Simulation summary

Task: estimate the LDA result for orthorhombic CaAg2GeS4 (I222).
Answer: mean atomic volume 20.2 Å³/atom

Task: estimate the MACE-MPA-0 (machine-learned potential) result for monoclinic Sr5ZnO6 (C2/m) (remark: without LO-TO splitting).
Answer: highest-frequency Γ mode without LO–TO splitting 430 cm-1

Task: estimate the LDA result for hexagonal CaZnSi (P63/mmc).
Answer: calculated electronic band gap 0.00 eV

Task: estimate the r2SCAN result for tetragonal Cu2Si (P4/nmm).
Answer: mass per unit volume 6.785 g/cm³, mean nearest-neighbour (NN) spacing 2.373 Å, length of lattice vector a 3.612 Å, c-axis length 5.821 Å and average distance from the Cu site to its first coordination shell 2.512 Å

Task: estimate the PBEsol result for triclinic Hg2InAlI4 (P1).
Answer: length of lattice vector a 6.728 Å, b 6.832 Å, c-axis length 7.324 Å, mass per unit volume 5.946 g/cm³, mean nearest-neighbour (NN) spacing 2.752 Å and shortest bond length from Al to its first coordination sphere 2.534 Å

Q: What does r2SCAN+D3(BJ)-ATM give for tetragonal Cd4SSeTe2 (I-42m)?
A: The ΔEf is -0.64 eV/atom.

Experimentally, TiCo2Ge (Fm-3m) has a saturation moment per atom of 0.485 μB (L2_1 Heusler, 5 K, SQUID magnetometry).
Q: What does HSE06 give for L21 TiCo2Ge (remark: doubtful)?
A: The magnetization M is 0.50 μ_B/atom.

Task: estimate the HSE06 result for TaMo2WN4 (Amm2).
Answer: calculated electronic band gap 0.00 eV

Task: estimate the PBEsol result for orthorhombic ordered Mg0.75Zn0.25O (Pmm2) (+1.5% biaxial strain parallel to (001)) (remark: without LO-TO splitting).
Answer: highest-frequency Γ mode without LO–TO splitting 542 cm-1

Task: estimate the LDA result for tetragonal MgCd2ZnSe4 (P-42m).
Answer: calculated electronic band gap 0.89 eV

Task: estimate the LDA result for hexagonal MoB2 (P63/mmc) (in the CrB2 lattice).
Answer: density of states within about 0.4 eV of the Fermi energy 0.202 states/eV per atom

Q: What does r2SCAN give for orthorhombic InAl2NP2 (Imm2) (under an applied pressure of 8 GPa)?
A: The length of lattice vector a is 3.682 Å, the b is 10.84 Å, the c-axis length is 5.135 Å, the mass per unit volume is 3.966 g/cm³, the mean nearest-neighbour (NN) spacing is 2.056 Å and the shortest bond length from In to its first coordination sphere is 2.201 Å.

Task: estimate the LDA result for monoclinic ordered Ba0.2Ca0.8Te (C2/m) (remark: doubtful).
Answer: electron effective mass m* 0.34 m_e

Q: What does PBEsol give for trigonal Cs3Ta2BiO9 (P-3m1)?
A: The Hill-averaged shear modulus GH is 104.0 GPa, the Young's modulus E in the Hill approximation is 252.4 GPa, the elastic tensor component C11 is 284.4 GPa, the elastic tensor component C12 is 77.36 GPa and the elastic tensor component C13 is 79.15 GPa.

Q: What does PET-MAD-S 1.6 (machine-learned potential) give for trigonal HgMg3SeTe3 (P3m1)?
A: The ΔEf is -0.94 eV/atom.

Q: What does PBEsol give for rhombohedral ordered MgS0.5Te0.5 (R3m) (+4.5% biaxial strain parallel to (0001))?
A: The lowest q = 0 optical phonon frequency ν_opt (minus sign if imaginary) is 63.97 cm-1, the orientation-averaged phonon thermal conductivity at room temperature is 6.737 W m⁻¹ K⁻¹, the 300 K lattice thermal conductivity (LTC) transverse to the c axis is 7.191 W m⁻¹ K⁻¹, the c-axis phonon thermal conductivity κph at room temperature is 5.828 W m⁻¹ K⁻¹ and the Tr(κL)/3 at room temperature with zero isotopic mass variance is 6.996 W m⁻¹ K⁻¹.